Computed values

Calculations on PbCdSn4S6 in P2/m (pressurized to 6 GPa) with DFT (PBEsol) yield a mean atomic volume of 22 Å3/atom.
With DFT-LDA, we obtain for Nb2Mn3Pt in P6_3/mmc an electronic density of states near the Fermi level (within about 0.4 eV) of 1.022 states/eV per atom.
With optB86b-vdW, we obtain for Pb3Hg2S2Te3 in Cm (+1.6% uniaxial strain along [010]) a computed Eg of 0.0 eV.
Calculations on K2Li2HfSe4 in C2/m with DFT (PBEsol) yield an E_f of -1.3 eV per atom.
Calculations on arsenic monosulfide in Fm-3m with DFT-LDA yield a mean atomic volume of 19 Å3/atom. Experimentally, AsS (P21/c) has a volume of 25.00 Å³/atom (293 K, diffraction).
With DFT (PBEsol), we obtain for Y3Cu4Ge4 in Immm ([001] axis strained uniaxially by +1.5%) a mean atomic volume of 17 Å3/atom.
Calculations on SbSiSe in P4/nmm with rev-vdW-DF2 yield an electronic density of states near the Fermi level (within about 0.2 eV) of 0.559 states/eV per atom.
With MACE-MPA-0+D3(BJ) (machine-learned potential), we obtain for C24H18NPS in P-1 (pressurized to 2 GPa) a mean atomic volume of 10 Å3/atom. Measurements on C24H18NPS (P-1) at ambient pressure find a volume of 10.67 Å³/atom (293 K, diffraction).